Calculated properties

[HSE06 hybrid DFT] epsilon-FeSi in No. 198: computed widest gap near the Fermi level = 1.520 eV, computed gap between filled and empty levels = 1.520 eV; vs expt.: band gap 0.07 eV (cubic B20, single crystal, infrared reflectivity)
[HISS] rutile TiO2 in No. 136, O-site Se (Se_O), 1/32 substitution: computed widest gap near the Fermi level = 3.015 eV, computed gap between filled and empty levels = 3.015 eV; vs expt.: undoped TiO2 (rutile, P42/mnm): band gap 3.0 eV
[BLYP+D3] ordered In0.375Al0.625P0.125As0.875 in No. 8: computed widest gap near the Fermi level = 0.724 eV, computed gap between filled and empty levels = 0.724 eV
[HSE12] Cu2BaGeS4 in No. 152, S-site As (As_S) (site 1 of 2), 1/36 substitution: computed widest gap near the Fermi level = 1.376 eV, net spin moment of the cell = 1 μB, largest spin moment on one atom = 0.291 μB; vs expt.: undoped Cu2BaGeS4 (P3121): band gap 2.49 eV (UV-vis diffuse reflectance)
[HSE06 hybrid DFT] Cd2SSe in Cm, neutral Li interstitial, 32-atom cell: computed widest gap near the Fermi level = 1.639 eV, computed gap between filled and empty levels = 0.000 eV
[HSE06 hybrid DFT] InAl3As2Sb2 in R3m, neutral Sb vacancy (site 2 of 2), 32-atom cell: computed widest gap near the Fermi level = 0.423 eV
[HSE06 hybrid DFT] Al2Mg3Se6 in No. 146, neutral Se-site vacancy (V_Se) (site 1 of 4), simulation box of 33 atoms: computed widest gap near the Fermi level = 2.851 eV, computed gap between filled and empty levels = 2.851 eV
[HSE06 hybrid DFT] Ag2O3 in No. 43, Ag-site vanadium, 1/12 substitution (remark: doubtful: the cell isn't fully relaxed): computed widest gap near the Fermi level = 1.073 eV, computed gap between filled and empty levels = 0.522 eV
[DFT (PBEsol)] Cd2Zn2SeTe3 in P-4m2, Mg substituting for Cd, 1 in 8: computed widest gap near the Fermi level = 0.809 eV, computed gap between filled and empty levels = 0.809 eV
[DFT-LDA] In3SeF7, neutral F-site vacancy (V_F) (site 1 of 3) in a sheet, simulation box of 33 atoms: computed widest gap near the Fermi level = 2.980 eV, computed gap between filled and empty levels = 0.000 eV
[r2SCAN meta-GGA] tetragonal TiSrO3 in No. 140, Ti-site Sc (Sc_Ti), 1/8 substitution (remark: doubtful: the moment doesn't fit the electron count, so bands are partly filled on this k-mesh): computed widest gap near the Fermi level = 2.314 eV, computed gap between filled and empty levels = 0.000 eV; vs expt.: undoped TiSrO3 (perovskite, I4/mcm): band gap 3.26 eV (single crystal, 3 K, optical absorption)
[DD-r²SCANH] In5GaF8 in I-4: computed widest gap near the Fermi level = 3.850 eV, computed gap between filled and empty levels = 3.850 eV
[HSE06 hybrid DFT] TaLaCa2N4 in No. 31, neutral N-site vacancy (V_N) (site 2 of 3), simulation box of 32 atoms: computed widest gap near the Fermi level = 1.093 eV, computed gap between filled and empty levels = 0.648 eV, net spin moment of the cell = 1 μB, largest spin moment on one atom = 0.089 μB
[HSE06 hybrid DFT] Ag2SbAlS4 in No. 1: computed widest gap near the Fermi level = 1.797 eV, computed gap between filled and empty levels = 1.797 eV
[HSE06 hybrid DFT] AuLaS2 in No. 57: computed widest gap near the Fermi level = 2.048 eV, computed gap between filled and empty levels = 2.048 eV
[HSEsol] ordered Rb0.5K0.5PbAs in No. 156, Rb-site Cs (Cs_Rb), 1/4 substitution: computed widest gap near the Fermi level = 0.623 eV, computed gap between filled and empty levels = 0.623 eV